rhombohedral ordered ScIn<sub>0.9375</sub>Al<sub>0.0625</sub>O<sub>3</sub> (R3) by r2SCANh → calculated band gap with spin-orbit coupling 4.88 eV, density 5.61 g/cm³, energy above competing phases 46 meV/atom
FeB-type ThSi by r2SCAN → calculated band gap 0.00 eV
orthorhombic BiSbSe<sub>3</sub> (Pnma) by r2SCAN → electronic permittivity by r2SCAN 14.97
AgMg2InSe4 (Pmn21) by r2SCAN → calculated band gap 1.74 eV
monoclinic Al<sub>7</sub>BN<sub>8</sub> (Cm) by the study of doping limits (r2SCAN, against HSE06's band edges) → n-type doping limit below the conduction-band bottom 0.97 eV
Mo2IrB2 (Pnnm) by r2SCAN → volume 11.2 Å³ per atom; vs experimental value: volume 11.20 Å³/atom (diffraction)
rhombohedral ordered ThSb<sub>0.5</sub>P<sub>0.5</sub> (R-3m) by r2SCAN → bulk modulus 97 GPa
trigonal CaLaNi<sub>2</sub>Si<sub>2</sub>(0001) slab (P-3m1) by r2SCAN → adsorption energy of whole NH3 in r2SCAN -0.79 eV
In3AsTe3 (Cm), (010) surface by HSE06, as a correction to r2SCAN+rVV10 → ionisation energy by HSE06 5.16 eV, electron affinity by HSE06 at the most stable face 4.71 eV
tetragonal AgCuI<sub>2</sub> (I-42d) by r2SCAN → magnetic moment 0.00 μB per atom
CeZn2Al2 (I4/mmm), (112) surface by r2SCAN → adsorption energy of whole CO2 in r2SCAN -1.28 eV
tetragonal Gd<sub>2</sub>VO<sub>4</sub>(AsO<sub>4</sub>) (I-4m2) by HSE06 → calculated least direct gap 5.05 eV
Ba2NiUO6 (Fm-3m), interstitial Na by r2SCAN+U (remark: with one Ni atom pushed out of its site, with the framework broken) → binding energy of one added Na atom -1.33 eV
triclinic La<sub>7</sub>Ta<sub>3</sub>W<sub>4</sub>O<sub>30</sub> (P-1) by HSE06 → calculated band gap 4.93 eV
Ba3In2Sn3 (Cmcm) by r2SCAN+rVV10 → mean surface energy of the equilibrium shape 0.64 J/m², flatness of the equilibrium shape 1.07, elongation of the equilibrium shape 1.04, sphericity of the equilibrium shape 0.94, formation energy of a 5 nm particle -0.547 eV per atom
triclinic ordered SiSe<sub>0.25</sub>S<sub>0.75</sub> (P-1) by HSE06 → calculated band gap 0.39 eV
triclinic ordered CuGa<sub>0.875</sub>Al<sub>0.125</sub>O<sub>2</sub> (P1) by r2SCAN → density 5.66 g/cm³, energy above competing phases 178 meV/atom, cohesive energy 4.56 eV/atom
Cd2Si2As3P (C2), interstitial Al by the study of a defect (r2SCAN, against HSE06's band edges) → defect's formation energy in mid-gap, under the growth that favours it 3.77 eV, interstitial's formation energy in mid-gap, from its element 2.83 eV
cubic perovskite KBiO<sub>3</sub>(110) slab by r2SCAN+rVV10 → work function 7.00 eV
beta-Ca2SiO4 (P21/c) by r2SCAN+rVV10 → bulk modulus 114 GPa; vs experimental value: bulk modulus 103 GPa (powder)
orthorhombic Nb<sub>3</sub>CP(130) slab (Cmcm), slab: large by r2SCAN → adsorption energy of O by r2SCAN -2.008 eV
Hf4TiC5 (R-3m) by r2SCAN → formation energy -1.04 eV per atom
tetragonal CsAu<sub>2</sub>Bi<sub>2</sub>(112) slab (I4/mmm) by r2SCAN+rVV10 → surface energy 0.31 J/m²
monoclinic W<sub>2</sub>O<sub>3</sub>(PO<sub>4</sub>)<sub>2</sub> (P2<sub>1</sub>/m) by r2SCAN → shear modulus 47 GPa, Young's modulus 113 GPa
orthorhombic BaPt<sub>4</sub>GaGe (Cmmm) by r2SCAN+rVV10 → calculated band gap 0.00 eV
triclinic Bi<sub>12</sub>In<sub>3</sub>WO<sub>28</sub>(010) slab (P1) by r2SCAN → surface energy 0.56 J/m²
orthorhombic La<sub>2</sub>NiP (Cmcm) by r2SCAN → shear modulus 28 GPa, Young's modulus 71 GPa
cubic La<sub>3</sub>Sn(110) slab (Pm-3m) by r2SCAN → work function 2.81 eV
monoclinic Ba<sub>2</sub>SiTe<sub>4</sub> (P2<sub>1</sub>/m) by HSE06 → complexity factor of the holes in HSE06 1.5, hole mass in HSE06, in the lightest direction 0.20 mₑ, hole mass in HSE06, in the heaviest direction 1.74 mₑ, least vertical distance from the holes' band to the next, near its edge, in HSE06 0.34 eV, assured complexity factor of the holes in HSE06 1.5, assured density-of-states mass of the holes in HSE06 0.60 mₑ
cubic CsAlO<sub>2</sub> (Fd-3m) by r2SCAN → volume 16.8 Å³ per atom; vs experimental value: volume 16.60 Å³/atom (diffraction)
tetragonal Ga<sub>2</sub>TeSe<sub>2</sub> (I4<sub>1</sub>md), neutral Se vacancy defect by r2SCAN+rVV10 → change of the net moment by a vacancy 0.00 μB
rhombohedral CuNi<sub>3</sub>O<sub>6</sub> (R3) by r2SCAN → volume 9.0 Å³ per atom